crystal & space group & case & method & remark & result & experimental value \\
\hline
LaOsH6 & R-3m & on the lattice of ThOsH6 & SCAN+rVV10 & - & average DOS within approximately ±0.2 eV of the Fermi level 0.206 states/eV per atom; spin polarisation near the Fermi level -88.48 %; largest local magnetic moment (spin contribution) 0.873 μ_B & - \\
CuAu-ordered CuInS2 & P-4m2 & +2% biaxial strain in the (100) plane & BEEF-vdW & - & cell volume per atom 22.9 Å^3/atom & unstrained CuInS2 (I-42d): volume = 21.22 Å³/atom (diffraction) \\
InRbS$_4$Y$_2$ & P$\bar{6}$m2, no. 187 & +2% (11$\bar{2}$0) biaxial strain & r2SCAN & - & cell volume per atom 27.3 Å^3/atom & - \\
Al5P3As2 & R3m & - & PBEsol & - & bulk modulus B 81 GPa & - \\
Na$_3$S$_3$SeV & R3m, no. 160 & - & r2SCAN+SOC & doubtful & harmonic mean of the directional hole effective masses 4.916 m0 & - \\
Ga$_2$In$_3$N$_5$ & R3m, no. 160 & - & MACE-MPA-0 (machine-learned potential) & - & elastic constant C$_{44}$ 46.61 GPa; Poisson's ratio (Voigt–Reuss–Hill average) 0.303; estimated Vickers hardness (empirical correlation) 8.228 GPa; longitudinal sound speed in the polycrystalline material 5.487 km/s; transverse acoustic velocity v$_T$ in polycrystalline form 2.916 km/s; elastic Debye temperature θ$_D$ 399.2 K & - \\
rhombohedral potassium metaniobate & - & uniaxial strain ∥ [11$\bar{2}$0]: +4.5% & PBEsol & without LO-TO splitting & highest Γ-point phonon frequency 593 cm^-1 & unstrained KNbO3 (R3m): highest zone-centre phonon = 600 cm⁻¹ (A1(TO) frequency) \\
Au$_3$Ti$_2$ & P4/nmm, no. 129 & - & PBEsol & - & cell volume per atom 16.4 Å^3/atom & - \\
CuMn$_2$Ni$_3$ & P4/mmm, no. 123 & using the Mn$_2$Pd$_3$Cu cell parameters & BEEF-vdW & - & magnetic moment per atom 0.00 μ_B/atom & - \\
In$_2$AlGaP$_2$Sb$_2$ & #8 & under biaxial strain of -1.6% in the (010) plane & PBEsol & without LO-TO splitting & highest Γ-point phonon frequency 373 cm^-1 & - \\
Nb2WMo & P4/mmm & - & MACE-MPA-0 (machine-learned potential) & - & max. Γ phonon freq. (computed cell) 256.0 cm^-1 & - \\
W2NiAl3 & R-3m & -4.5% uniaxial strain along [0001], other dimensions held & r2SCAN & - & average DOS within approximately ±0.2 eV of the Fermi level 0.365 states/eV per atom; ΔE vs. the undeformed cell 46.06 meV atom⁻¹; axial stress under uniaxial loading (tensile positive) -25.37 GPa & - \\
As$_4$Ga$_4$InP & Imm2, no. 44 & - & PET-MAD-S 1.6 (machine-learned potential) & - & cell volume per atom 23.3 Å^3/atom & - \\
CuRhZr$_4$ & P4/mmm, no. 123 & - & r2SCAN & - & average DOS within approximately ±0.4 eV of the Fermi level 0.738 states/eV per atom; max. Γ phonon freq. (computed cell) 223.9 cm^-1 & - \\
AuRhTi & C2/c, no. 15 & using the TiRhCu cell parameters & PBEsol & - & calculated E$_g$ 0.00 eV & - \\
Sr2IrPtN2 & Pmmm & - & SCAN+rVV10 & - & formation energy from the elements -0.80 eV atom⁻¹ & - \\
LaMoN$_3$ & Cmcm, no. 63 & - & PBEsol & doubtful & average electronic part of the relative permittivity 9.666; isotropically averaged refractive index n(λ → ∞) 3.109 & - \\
CaCdOSe & P6$_3$mc, no. 186 & - & PBEsol & - & harmonic mean of the directional hole effective masses 0.342 m0; G$_H$ 26.82 GPa; Hill-averaged Young's modulus 70.43 GPa; elastic constant C$_{11}$ 101.3 GPa; elastic constant C$_{12}$ 47.04 GPa & - \\
Hf2Ag & I4/mmm & - & LDA & - & average DOS within approximately ±0.2 eV of the Fermi level 0.441 states/eV per atom; ⟨v$_F$⟩ 4.564 10⁵ m/s & - \\
Ta2VN3 & P-62c & - & PET-OMat-S (machine-learned potential) & - & G$_H$ 157.6 GPa; Hill-averaged Young's modulus 402.8 GPa; elastic constant C$_{11}$ 480.8 GPa; elastic constant C$_{12}$ 228.1 GPa; elastic constant C$_{13}$ 168.9 GPa; elastic constant C$_{33}$ 629.7 GPa & - \\
Al$_6$Y$_2$Zn & C2/m, no. 12 & - & optPBE-vdW & - & cell volume per atom 19.5 Å^3/atom & - \\
GaIn$_2$SeTe$_2$ & P$\bar{3}$m1, no. 164 & +1.5% (11$\bar{2}$0) biaxial strain & optPBE-vdW & - & ΔE vs. the undeformed cell 2.110 meV atom⁻¹; average in-plane stress (σ$_{xx}$ + σ$_{yy}$)/2 (tensile > 0) 0.921 GPa & - \\
ScSCl & P-6m2 & - & optPBE-vdW & - & calculated minimum vertical band gap 1.392 eV & - \\
AlAuS$_2$ & Pccm, no. 49 & - & PET-OMat-S+D3(BJ) (machine-learned potential) & - & bulk modulus B 28 GPa & - \\